DFT results

Calculations on In2TiCl6 (No. 225) with HSEsol yield a formation energy of -1.38 eV/atom.
Calculations on Y2Ta3C5 (No. 166) with PBE yield a magnetic moment of 0.00 μB/atom.
With r2SCAN+rVV10, we obtain for MnScSb2O6 (P1) a shear modulus of 25 GPa and a Young's modulus of 61 GPa.
With r2SCAN, we obtain for K2Pd3Te4 (No. 69) a formation energy of -0.71 eV/atom.
Calculations on MnPd2F6 (No. 136) with r2SCAN yield a density of 5.18 g/cm³, an energy above competing phases of 55 meV/atom and a cohesive energy of 3.77 eV/atom.
With HSE06, we obtain for Rb3K2I5 (No. 12) a computed least direct gap of 4.63 eV.
Experiment gives Tl2Te3 (monoclinic, Cc) a density of 7.988 g/cm³ (X-ray density, X-ray diffraction). With r2SCAN, we obtain for Tl2Te3 (No. 15) a density of 7.55 g/cm³, an energy above competing phases of -6 meV/atom and a cohesive energy of 2.43 eV/atom.
With r2SCAN, we obtain for NaCdF3 (No. 163) a formation energy of -2.64 eV/atom.
With DD-RSH-CAM with spin-orbit coupling, we obtain for K4TeO5 (I4) a computed band gap of 6.11 eV.
With PBE, we obtain for Rb2PbBr6 (No. 225) a computed least direct gap of 0.31 eV.
Calculations on Th2O2NH (No. 115) with r2SCAN yield a magnetic moment of 0.00 μB/atom.
Calculations on VCuAl (No. 74) with r2SCAN yield a magnetic moment of 0.00 μB/atom.
Calculations on La4I2BrCl3 (Cm) with HSEsol yield a volume of 36.1 Å³/atom.
Calculations on AgCd2InSe4 (No. 112) with r2SCAN+rVV10 yield a magnetic moment of 0.00 μB/atom.
With r2SCAN+rVV10, we obtain for RbFeSe2 (I-4m2) a formation energy of -0.85 eV/atom.
Calculations on Ba2OSe (P4/nmm) with r2SCAN yield a share of O p in the valence edge of 28 %.
Calculations on LiNi2N (No. 127) with r2SCAN (remark: the magnetic order is undecided) yield a magnetic moment of 0.00 μB/atom.
With r2SCAN+U, we obtain for Sr3CrO5 (No. 108) a density of 4.92 g/cm³ and an energy above competing phases of 29 meV/atom.
Calculations on MnB2O4 (No. 82) with r2SCAN yield a volume of 8.7 Å³/atom.
With PBEsol+DMFT at 600 K, paramagnetic, we obtain for YCu5O8Cl (No. 71) (double counting: following, kelvin: 600) a paramagnet's gap by DMFT of 0.0 eV, a mass enhancement by DMFT of 2.6, an electronic heat capacity coefficient γ by DMFT, per formula unit of 37.0 mJ/(mol K²), a paramagnet's largest lasting local moment along one axis by DMFT of 0.5 μB and a largest instantaneous local moment along one axis by DMFT of 0.89 μB.
With PET-MAD, harmonic (on a structure that the potential relaxed and DFT didn't), we obtain for Tl2HgTe2 (Fdd2) a lowest optical phonon at Γ (negative if imaginary) by a learned potential of 19 cm⁻¹, a highest phonon at Γ without the LO shift by a learned potential of 134 cm⁻¹, a lowest phonon among the waves that double the cell (negative if imaginary) by a learned potential of 6 cm⁻¹, a most imaginary phonon (negative, or 0 if there is none) by a learned potential of -8 cm⁻¹ and a top of the phonon spectrum by a learned potential of 136 cm⁻¹.
With r2SCAN, we obtain for Au2InAl2 (No. 194) a volume of 19.8 Å³/atom.
Calculations on Ni2CoO4 (No. 51) with r2SCAN+U yield a density of 5.71 g/cm³.
Calculations on Sm2VRh3Si4 (No. 21) with r2SCAN yield a density of 7.57 g/cm³, an energy above competing phases of 42 meV/atom and a states at Fermi level of 0.38 per eV per atom.
Calculations on NbIr2B2 (No. 9) with PBE yield a volume of 11.7 Å³/atom.
Calculations on Ba2SbBSe5 (C2/m) with r2SCAN+rVV10 yield a volume of 31.0 Å³/atom.
Experimentally, Mn2O3(H2O)3 (orthorhombic) has a formation enthalpy of -1775 kJ/mol (298 K). Calculations on Mn(OH)3 (No. 1) with r2SCAN+rVV10 yield a formation energy of -1.42 eV/atom.
With PBE, we obtain for AcOI (No. 62) a formation energy of -2.61 eV/atom.
Calculations on La2Ru2Br (No. 187) with r2SCAN+rVV10 yield a volume of 27.2 Å³/atom.
With r2SCAN+rVV10, we obtain for CsAuBr4 (P21/c) a magnetic moment of 0.00 μB/atom.
With HSE06, we obtain for NaYSi2O4(OH)4 (No. 1) a volume of 9.5 Å³/atom.
Experimentally, EuSe (Fm-3m) has a saturation moment per atom of 3.35 μB (powder, saturation magnetization extrapolated to 0 K). With r2SCAN+rVV10, we obtain for B2 EuSe a magnetic moment of 3.50 μB/atom.